Calculated properties

DFT-r2SCAN run on Ba3CaRh8In4 in R-3m finished: D(E) averaged from about 0.4 eV below to about 0.4 eV above EF = 0.679 states/eV per atom, mixing energy relative to BaRh2In and CaRh2In in the R-3m structure = 7.315 meV/atom
DFT-HSE06 run on ordered In0.375Ga0.625P0.875As0.125 in Cm, No. 8, neutral vacant P site (site 4 of 7), 32-atom supercell, referenced to the pure elements (remark: doubtful: it includes the strain energy of another functional's geometry) finished: formation energy = 3.26 eV
rev-vdW-DF2 run on RuCuAl2(110) in Fm-3m, No. 225, 4.2-Å-thick slab (remark: doubtful: it includes the strain energy of another functional's geometry) finished: γ_surf = 1.70 J m⁻²
HSE03 run on hexagonal Ni3Sn(10-10), 9.1-Å-thick slab finished: D(E) averaged from about 0.2 eV below to about 0.2 eV above EF = 0.550 states/eV per atom
HSE06+D3(BJ) run on silver tricyanomethanide (AgC4N3) in Ima2, No. 46 finished: computed largest energy gap near the Fermi level = 4.696 eV, computed energy of the lowest unoccupied state relative to the highest occupied state = 4.696 eV
DFT-r2SCAN run on hexagonal TbH3O3 in P6_3/m, No. 176 finished: magnetic moment = 0.86 μB/atom; vs experiment: saturation moment per atom 1.286 μB (single crystal, along c, saturation magnetization in fields up to 14 kG)
DFT-PBEsol run on Sc4SbS2 in P2_1/m, No. 11, neutral vacant Sb site, calculated in a cell of 28 atoms (remark: doubtful: it relaxed to a cell whose proportions differ from the given one's by over 8%) finished: D(E) averaged from about 0.4 eV below to about 0.4 eV above EF = 0.673 states/eV per atom
DFT-r2SCAN run on ordered Sc4Al0.5In0.5BiN2 in Imm2, No. 44 finished: volume = 17.2 A^3/atom
DFT-r2SCAN run on HfZrPtTe6 in P3m1, No. 156, neutral vacant Te site (site 5 of 6), calculated in a cell of 36 atoms finished: D(E) averaged from about 0.4 eV below to about 0.4 eV above EF = 0.299 states/eV per atom
DFT-r2SCAN run on Ga2AlNAs2(010) in Cm, No. 8, 5.6-Å-thick slab finished: average nearest-neighbor distance = 2.071 angstrom, distance between the top and bottom atomic planes of the slab = 4.428 angstrom, shortest interatomic distance d_min = 1.793 angstrom
DFT-HSE06 run on Sc2CoPt3Si4 in P-4m2, No. 115, Ga substitutional on Si (site 3 of 3), sublattice concentration 1/16 (remark: doubtful: it includes the strain energy of another functional's geometry) finished: substitution energy = 0.86 eV
PET-OMat-S (machine-learned potential) run on La6NiSn2(111) in Fm-3m, No. 225, 5.9-Å-thick slab finished: γ_surf = 0.45 J m⁻²
vdW-DF2 run on scheelite-type lutetium orthovanadate, Sn substitutional on vanadium, sublattice concentration 1/4 finished: net spin magnetisation per cell = 1 μ_B, highest spin moment of any atom = 0.115 μ_B
r2SCAN0 run on VAl4O7 in Cmcm, No. 63 finished: computed energy of the lowest unoccupied state relative to the highest occupied state = 3.594 eV, highest spin moment of any atom = 2.457 μ_B
DFT-HSE06 run on In2Al2As3Sb in P3m1, Ge substituting for Sb, 1 in 4 finished: substitution energy = 1.16 eV
DFT-r2SCAN run on BaZn2Al4Ga in Immm, No. 71 finished: calculated density = 4.620 g/cc, average nearest-neighbor distance = 2.639 angstrom, lattice parameter a = 4.351 angstrom, cell length b = 7.314 angstrom, lattice constant c = 10.07 angstrom, average nearest-neighbor distance around Al (CN = 2) = 2.619 angstrom
DFT-PBEsol run on Al2Rh2Ni3Ag in P-4m2, No. 115 finished: lattice parameter a = 3.981 angstrom, lattice constant c = 6.422 angstrom, calculated density = 8.872 g/cc, average nearest-neighbor distance = 2.515 angstrom, average nearest-neighbor distance around Al (CN = 12) = 2.592 angstrom, average nearest-neighbor distance around Rh (CN = 12) = 2.645 angstrom
HSE06+D3(BJ) run on SrTl2O2 in R-3m, Hg substituting for Tl, 1 in 14 finished: computed largest energy gap near the Fermi level = 1.039 eV, computed energy of the lowest unoccupied state relative to the highest occupied state = 0.804 eV, net spin magnetisation per cell = 1 μ_B, highest spin moment of any atom = 0.189 μ_B
DFT-r2SCAN run on Hf2Cu3Ga in Fmmm, No. 69, Ag substitutional on Cu (site 1 of 2), dopant: Ag, 16.7% finished: D(E) averaged from about 0.4 eV below to about 0.4 eV above EF = 0.638 states/eV per atom
PET-MAD-S 1.6 (machine-learned potential) run on MgPb3SnS5 in R3m finished: shear modulus (VRH average) = 28.55 GPa, aggregate Young's modulus Y (VRH) = 73.78 GPa, C11 = 88.40 GPa, C12 = 38.90 GPa, C13 = 46.41 GPa, C33 = 93.82 GPa
r2SCAN+rVV10 run on Na4UO5 in I4/m, (001) surface, 6.9 Å film finished: γ_surf = 0.71 J m⁻²
DFT-PBEsol run on CaIn2PbBr6 in R3, No. 146, neutral antisite Ca on the In sublattice (site 1 of 2), 30-atom supercell, referenced to the pure elements finished: formation energy = -2.35 eV
DFT-HSE06 run on InGa4Bi(11-20) in P6/mmm, No. 191, 4.7-Å-thick slab (remark: doubtful: it includes the strain energy of another functional's geometry) finished: γ_surf = 0.39 J m⁻²
rVV10 run on TaNb2ReS8 in Imm2, No. 44, As substitutional on S (site 3 of 4), sublattice concentration 1/16 finished: D(E) averaged from about 0.4 eV below to about 0.4 eV above EF = 0.443 states/eV per atom
DFT-PBEsol run on MnCoAlB2(010) in Amm2, No. 38, 7.2-Å-thick slab finished: work function Φ = 4.88 eV
optB88-vdW run on Sr3Zn2Al7 in C2/m, No. 12, neutral vacant Sr site (16-fold site), calculated in a cell of 36 atoms finished: D(E) averaged from about 0.4 eV below to about 0.4 eV above EF = 0.377 states/eV per atom
DFT-r2SCAN run on Be2FeRuSi2 in Amm2, No. 38 finished: calculated density = 6.139 g/cc, average nearest-neighbor distance = 2.376 angstrom, average nearest-neighbor distance around Ru (CN = 10) = 2.416 angstrom, average nearest-neighbor distance around Fe (CN = 10) = 2.411 angstrom
vdW-DF3-opt2 run on Ba2SrS3(010) in Immm, No. 71, 9.3-Å-thick slab finished: electron affinity (EA) = 2.36 eV
DFT-r2SCAN run on ordered Zn0.2Cd0.8S0.8Se0.2 in P1, No. 1 finished: hole effective mass (harmonic mean over directions) = 0.336 mₑ, mixing energy relative to Cd5S4Se and Zn5S4Se in the I-4 structure = 4.571 meV/atom
r2SCAN+rVV10 run on MgY2Ni in P4/mmm, No. 123 finished: D(E) averaged from about 0.4 eV below to about 0.4 eV above EF = 0.693 states/eV per atom
DFT (LDA) run on Ca2SnBiO6 in R3, No. 146, neutral vacant Ca site (site 1 of 2), calculated in a cell of 30 atoms finished: D(E) averaged from about 0.4 eV below to about 0.4 eV above EF = 0.124 states/eV per atom
DFT-r2SCAN run on ZrPt5Sb in P4/mmm finished: D(E) averaged from about 0.4 eV below to about 0.4 eV above EF = 0.412 states/eV per atom